Calculated properties

* orthorhombic AlZr3N5 in Cmcm: r2SCAN meta-GGA crystal density 6.00 g cm⁻³, energy relative to the most stable decomposition products 120 meV/atom, cohesive energy (E_coh) 6.60 eV/atom
* orthorhombic CdSb2 in Pna21, ISPIN = 1: r2SCAN+rVV10 computed smallest direct gap 0.91 eV
* NbFe2Au7 in C2/m: r2SCAN meta-GGA ΔHf 0.01 eV/atom
* WBeB in I41md: r2SCAN meta-GGA magnetization M 0.00 μB per atom
* Li2CoFeAlS5 in P1: r2SCAN meta-GGA (remark: the magnetic order is undecided) magnetization M 0.20 μB per atom
* triclinic Cu2GeO5 in P-1: r2SCAN meta-GGA maximum on-site magnetic moment 0.60 μB, magnetic polarization J 0.00 T
* triclinic Ni3Mo2N4 in P-1: r2SCAN meta-GGA (remark: the magnetic order is undecided) maximum on-site magnetic moment 1.38 μB, magnetic polarization J 0.03 T, abs((N_↑ − N_↓)/(N_↑ + N_↓)) at EF 0.00 %
* trigonal Zn3Bi in P-3: r2SCAN+rVV10 ΔHf 0.08 eV/atom
* cubic TaOsAs in F-43m: r2SCAN meta-GGA bulk modulus 218 GPa
* cubic Ti9Mo3Al4 in Pm-3m: r2SCAN meta-GGA mean atomic volume 16.1 Å³ per atom
* tetragonal TiCoPd2 (112) surface in P4mm: DFT (PBEsol) γ_surf 2.29 J m-2
* HfNi3 in Pm-3m: r2SCAN meta-GGA ΔHf -0.47 eV/atom; vs experimental value: HfNi3 (P63/mmc): formation enthalpy = -200 kJ/mol
* In4C4PH12ClF12 in R3m: HSE06 hybrid DFT computed band gap Eg 4.19 eV
* monoclinic Li2FeO3 in C2/c: r2SCAN+U ΔHf -1.85 eV/atom
* orthorhombic ClO2F in P212121: r2SCAN meta-GGA ΔHf -0.26 eV/atom
* rhombohedral Bi3SbTe6 in R-3m: r2SCAN+rVV10 crystal density 7.29 g cm⁻³, energy relative to the most stable decomposition products -2 meV/atom, cohesive energy (E_coh) 2.78 eV/atom
* monoclinic Mn3Si8B48 in Pm: r2SCAN meta-GGA ΔHf -0.06 eV/atom
* Ni9Ge in Cmmm, (151) surface: r2SCAN meta-GGA work function 4.88 eV
* ZrVSbO7 in Pnma: r2SCAN+rVV10 crystal density 4.34 g cm⁻³, energy relative to the most stable decomposition products -8 meV/atom, cohesive energy (E_coh) 5.92 eV/atom
* orthorhombic Sr2NiGa5Si in Pmmn: r2SCAN meta-GGA mean atomic volume 20.0 Å³ per atom
* VPdGe in Pnma: r2SCAN meta-GGA bulk modulus 141 GPa
* chalcopyrite LiInS2: HSE06 hybrid DFT computed smallest direct gap 3.31 eV; vs experimental value: LiInS2 (orthorhombic, Pna21): band gap = 3.57 eV
* cubic Hf6Zr2C in Fm-3m: r2SCAN meta-GGA ΔHf -0.16 eV/atom
* tetragonal FeAlGe2 in P4/nmm: r2SCAN meta-GGA maximum on-site magnetic moment 1.31 μB, magnetic polarization J 0.00 T, abs((N_↑ − N_↓)/(N_↑ + N_↓)) at EF 0.00 %, energy of the lowest non-ferromagnetic order relative to the ferromagnetic state -117 meV per magnetic atom
* Mn3RuSi in R3m: r2SCAN meta-GGA bulk modulus 134 GPa
* rhombohedral Fe5AlMo2O12 in R3: r2SCAN+U mean atomic volume 10.4 Å³ per atom
* hexagonal La2Ni2Te5 in P63/mmc: r2SCAN+rVV10 computed band gap Eg 0.00 eV
* orthorhombic VOF in Pnma: r2SCAN+U mean atomic volume 9.9 Å³ per atom
* monoclinic MnAl(AsO4)2 in C2: HSE06 hybrid DFT magnetization M 0.33 μB per atom
* CaZnSnN2 in R-3m: r2SCAN meta-GGA crystal density 5.36 g cm⁻³, energy relative to the most stable decomposition products 47 meV/atom, cohesive energy (E_coh) 3.75 eV/atom
* trigonal La2MoO6 in P-3c1: SCAN magnetization M 0.00 μB per atom
* cubic Co3MoN4 in P-43m: r2SCAN meta-GGA mean atomic volume 10.8 Å³ per atom